At the HISS level, the Fr4OCl2(100) surface (I4/mmm) (14.5 Å slab) shows a calculated smallest direct gap of 1.778 eV.
According to r²SCAN+rVV10, a vanadium-for-germanium substitution in Ge2As2Te5 (P-3m1) (sublattice concentration 1/8) has a net spin moment of the cell of 3 μB and a largest spin moment on one atom of 2.677 μB.
At the WC level, a sulfur-for-oxygen substitution (site 3 of 3) in double perovskite Ca2NiWO6 (sublattice concentration 1/24) shows a calculated widest gap near the Fermi level of 0.452 eV and a calculated gap between filled and empty levels of 0.452 eV.
According to HSE06 hybrid DFT, a neutral vacant nitrogen site (3-fold site) in BSiPN4 (R3) (56-atom supercell) (remark: doubtful: the result may have an error that comes from the set-up or the analysis) has a mean outward shift of the defect site's first shell of neighbours of -0.043 Å.
At the HSE06 hybrid DFT level, the YSc2Sb3(100) surface (I4/mmm) (4.2 Å slab) shows a calculated band gap of 1.07 eV.
According to DFT (PBEsol), Ti3TaC2N2 (R-3m) has an elastic constant C33 of 534.7 GPa, an elastic constant C44 of 227.7 GPa, a Poisson's ratio (Hill average) of 0.218, a longitudinal speed of sound in a polycrystal of 8.537 km/s, a transverse speed of sound in a polycrystal of 5.127 km/s and an elastic Debye temperature of 786.8 K.
At the PET-OMat-S (machine-learned potential) level, the (001) surface of IrBiP (P21/c) (8.8 Å film) shows a surface energy of 0.95 J/m2.
At the HISS level, Te substituting for Se in Ti5Se4 (I4/m) (1 in 12) shows a density of states within about 0.4 eV of the Fermi level of 0.481 states/eV per atom.
At the SG4 level, the HfNiGa(10-10) surface (P-62m) (17.6 Å slab) (remark: doubtful: it includes the strain energy of another functional's geometry) shows a surface energy of 2.52 J/m2.
At the PBEsol+DMFT level, NbSn2 (I4/mmm) shows a largest lasting moment of a d shell in the paramagnet of 0.108 μB, a largest instantaneous moment of a d shell of 1.780 μB and a mass enhancement of the quasiparticles of 1.112.
According to r²SCAN+D3(BJ), BiSb3S2Se2Te2 (Cm) has a volume of 28.6 Å³/atom.
At the DFT (PBEsol) level, Ti3VC2N2 (C2/m) shows a density of states within about 0.2 eV of the Fermi level of 0.453 states/eV per atom, a shear modulus (Hill average) of 209.1 GPa, a Young's modulus (Hill average) of 507.5 GPa, a Poisson's ratio (Hill average) of 0.213, a longitudinal speed of sound in a polycrystal of 10.23 km/s and a transverse speed of sound in a polycrystal of 6.173 km/s.
According to DD-RSH-CAM, a tin-for-silicon substitution in ZnIn2SiO6 (R-3) (sublattice concentration 1/4) has a calculated widest gap near the Fermi level of 4.137 eV and a calculated gap between filled and empty levels of 4.137 eV.
According to BEEF-vdW, the ordered Cd0.75Zn0.25S(11-20) surface (R3m) (4.0 Å slab) has an ionization energy of 6.30 eV.
According to HSE06 hybrid DFT, the KLiS(100) surface (P4/nmm) (17.1 Å slab) has an ionization energy of 4.69 eV.
According to DFT (PBEsol), a (110) thin film of Ca2Pd3 (thickness ≈ 9 Å, Sr substituted for the outermost Ca) has a mean distance to the nearest neighbour of 2.716 Å, a height between the outermost atoms of 8.566 Å and a distance from a replaced site to the nearest atom of the rest of the film of 2.863 Å.
According to HSE12s, the BaZn2Al(11-20) surface (R-3m) (8.8 Å slab) has a work function of 3.19 eV.
At the BEEF-vdW level, TiNb5Co4Ni2 (Imm2) shows a density of states within about 0.4 eV of the Fermi level of 1.021 states/eV per atom.
According to HISS+SOC, the PtTe(101) surface (P4_2/mmc) (6.8 Å slab) has a density of states within about 0.2 eV of the Fermi level of 0.494 states/eV per atom.
According to HISS, TiTaPtAl3 (Amm2) has a calculated band gap of 0.00 eV.
According to r²SCAN+rVV10, TiCu2Ni3 (Imm2) has a formation energy of -0.12 eV/atom.
At the revTPSS level, W2S5O (C2/m) shows a calculated band gap of 0.00 eV.
According to DFT (PBEsol), Fe2CoPd3 (P4/mmm) has a lowest optical phonon at the zone centre (negative if imaginary) of 84.51 cm⁻¹.
According to r²SCAN0, Te substituting for Cu in orthorhombic CuGeO3 (Pmma) (1 in 8) (remark: not the ground state; doubtful) has a calculated widest gap near the Fermi level of 2.062 eV. Measurements on undoped CuGeO3 (Pmma) find an optical gap of 3.5 eV (roughly, at an unstated temperature, from the absorption edge).